DFT results

PBE+D3(BJ)+SOC run on Sb2SeTe2, sheet finished: theoretical band gap = 0.52 eV
WC run on NbFeSb half-Heusler, under uniaxial strain of +4.5% in the [001] direction, other dimensions fixed finished: theoretical band gap = 0.42 eV [experiment: unstrained NbFeSb (F-43m): band gap 0.51 eV (at an unstated temperature, from high-temperature transport measurements)]
DFT-PBE run on AgBiCrMoO8 (space group I-4, #82), (110) biaxial strain, ε = -3% finished: theoretical band gap = 1.42 eV
DFT-PBEsol run on Ta4WMo3N8 (space group C2/m, #12) finished: theoretical band gap = 0.00 eV
DFT-PBE run on wurtzite MgTe, (0001) biaxial strain, ε = -2.4% finished: theoretical band gap = 2.38 eV [experiment: unstrained MgTe (β, wurtzite, P63mc): band gap 3.49 eV (direct)]
HSE06@PBE run on Cs2SnBr3I3 (space group R3m), +1% biaxial strain in the (11-20) plane finished: theoretical band gap = 1.42 eV [experiment: unstrained Cs2SnBr3I3 (cubic, Fm-3m): band gap 1.43 eV]
DFT (LDA) run on Al3AsSb2 (space group P3m1, #156), (11-20) biaxial strain, ε = +1.5% finished: theoretical band gap = 0.38 eV
rev-vdW-DF2 run on InSbSeTe2 (space group R3m, #160) (remark: doubtful: the gap is so narrow that the bands may be crossed or inverted) finished: theoretical band gap = 0.04 eV
DFT-PBE run on Cs2PtCl6 (space group Fm-3m, #225), under uniaxial strain of +1.5% in the [001] direction, other dimensions fixed finished: theoretical band gap = 2.01 eV [experiment: unstrained Cs2PtCl6 (Fm-3m): optical gap 2.16 eV (powder)]
GW (G₀W₀@PBE) run on Bi2TiWO8 (space group C2, #5) finished: theoretical band gap = 3.00 eV
r²SCAN+D3(BJ) run on TaW2MoS8 (space group P3m1, #156), uniaxial [1-100] strain of -1.5% finished: theoretical band gap = 0.00 eV
DFT-PBE run on YScInN3 (space group P3m1, #156) finished: theoretical band gap = 1.17 eV
DFT-HSE06 run on LaNbO4 (space group P-4m2, #115) finished: theoretical band gap = 2.71 eV [experiment: LaNbO4 (monoclinic fergusonite, C2/c): band gap 4.35 eV (powder, UV-vis diffuse reflectance)]
PBE+D3(BJ) run on 1T-HfS2 (space group P-3m1, #164) finished: theoretical band gap = 0.85 eV [experiment: band gap 2.0 eV (indirect)]
GW (G₀W₀@PBE) run on Y2GaAlN4 (space group P2/m, #10), same cell size and shape as Y2ScAlN4 finished: theoretical band gap = 1.83 eV
HSE03 run on TiO2 (space group P3221, #154) finished: theoretical band gap = 4.71 eV [experiment: TiO2 (phase not stated): band gap 3.05 eV (at T above 800 K)]
DFT-PBEsol run on Ta2MoCd (space group Fm-3m) finished: theoretical band gap = 0.00 eV
PBE0 run on 3R-CuInO2, (0001) biaxial strain, ε = +1.5% finished: theoretical band gap = 2.21 eV
B3LYP run on BaSrHfZrO6 (space group Pmmm, #47), uniaxial [001] strain of +0.5% finished: theoretical band gap = 5.32 eV
LAK run on GePb3C3Sn (space group Pm), +1% biaxial strain in the (100) plane finished: theoretical band gap = 0.00 eV
HSE06@PBE run on MgZn3O4 (space group Cm, #8) finished: theoretical band gap = 3.20 eV [experiment: MgZn3O4 (alloy, P63mc): band gap 3.83 eV (film, optical absorption)]
PBE0@PBE run on YAlO3 (space group Imma) finished: theoretical band gap = 7.03 eV
HSEsol run on TiV3O6 (space group R3, #146), (0001) biaxial strain, ε = -0.5% finished: theoretical band gap = 0.00 eV
HSE06@PBE run on HfSSe (space group P3m1, #156), (0001) biaxial strain, ε = -1% finished: theoretical band gap = 1.17 eV